{"compound": "IrTeF", "space_group": "P3m1", "method": "HSE06+D3", "mean atomic volume [A^3/atom]": 18.9}
{"compound": "AuZn3", "space_group": "I4/mmm, tetragonal", "method": "PET-OMat-S (machine-learned potential)", "single-crystal elastic constant C44 [GPa]": 22.97, "frequency of the highest optical mode at Γ in the computed cell [1/cm]": 164.1, "Voigt-Reuss-Hill Poisson ratio ν_VRH": 0.408, "longitudinal wave speed cL in a polycrystal [km/s]": 3.335, "transverse sound velocity vt of the polycrystalline aggregate [km/s]": 1.317, "θD from elastic constants [K]": 178.4}
{"compound": "Ti10VCr", "space_group": "P-62m, hexagonal", "system": "periodic 1/1 multilayer", "method": "PBEsol", "mean atomic volume [A^3/atom]": 16.0}
{"compound": "BaSbO3", "space_group": "C2/m, monoclinic", "method": "MVS", "remark": "doubtful", "reciprocal of the direction-averaged inverse hole effective mass [m_0]": 0.660}
{"compound": "sodium metagermanate (Na2GeO3)", "space_group": "Cmc21, orthorhombic", "lab value": "volume = 13.78 Å³/atom (diffraction)", "method": "HSE06", "mean atomic volume [A^3/atom]": 13.9}
{"compound": "Zr2NbVC2N2", "space_group": "Pmm2, orthorhombic", "system": "periodic 1/1 multilayer", "method": "PBEsol+DMFT", "largest long-lived d-shell local moment in the paramagnetic state [Bohr magnetons]": 0.207, "largest unscreened (instantaneous) d-shell local moment [Bohr magnetons]": 1.777, "mass enhancement factor": 1.161}
{"compound": "rhombohedral perovskite BiAlO3", "method": "MACE-MPA-0 (machine-learned potential)", "mean atomic volume [A^3/atom]": 11.6}
{"compound": "Hf2AuAl", "space_group": "I4/mmm, tetragonal", "method": "r2SCAN", "computed energy band gap [eV]": 0.00}
{"compound": "LiLaCu2P2", "space_group": "P-3m1, trigonal", "method": "HSE06", "electronic DOS in a window of about ±0.4 eV centered on the Fermi energy [states/eV per atom]": 0.047}
{"compound": "CoPdGe2", "space_group": "Pmc21, orthorhombic", "system": "periodic 1/1 multilayer", "method": "HSE06", "computed energy band gap [eV]": 0.00}
{"compound": "HfTiInAl", "space_group": "P4mm", "method": "PET-OMat-S (machine-learned potential)", "single-crystal elastic constant C44 [GPa]": 74.05, "Voigt-Reuss-Hill Poisson ratio ν_VRH": 0.270, "longitudinal wave speed cL in a polycrystal [km/s]": 4.614, "transverse sound velocity vt of the polycrystalline aggregate [km/s]": 2.590, "θD from elastic constants [K]": 321.5}
{"compound": "NaSrSb", "space_group": "F-43m", "method": "PET-MAD-S 1.6 (machine-learned potential)", "mean atomic volume [A^3/atom]": 36.8}